Calculated properties

Within LDA, Mg2Ge2N3Cl3 (space group #146) (+2.4% biaxial strain in the (10-10) plane) is found to have a mean electron mass of 0.34 m_e. Sc3InO6 (space group #146) was studied in PBEsol, where its mean electron mass equals 0.58 m_e. Within GW (G0W0@PBE), CaF2 (space group Fm-3m) (-1% uniaxial strain along [001]) is found to have a calculated smallest direct gap of 10.68 eV. When unstrained CaF2 (Fm-3m) is measured, the smallest direct gap is 12.1 eV (far-UV reflectance). Within PBEsol, rutile NbO2 is found to have a density of 5.930 g/cm³, a mean distance to the nearest neighbour of 2.011 Å, a lattice constant a of 4.926 Å, a lattice constant c of 2.882 Å and a mean distance from the Nb site to its 6 nearest neighbours of 2.044 Å. As measured, it has a density of 5.9 g/cm³ (rutile type) and a = 4.84, c = 2.99 Å (rutile type, powder).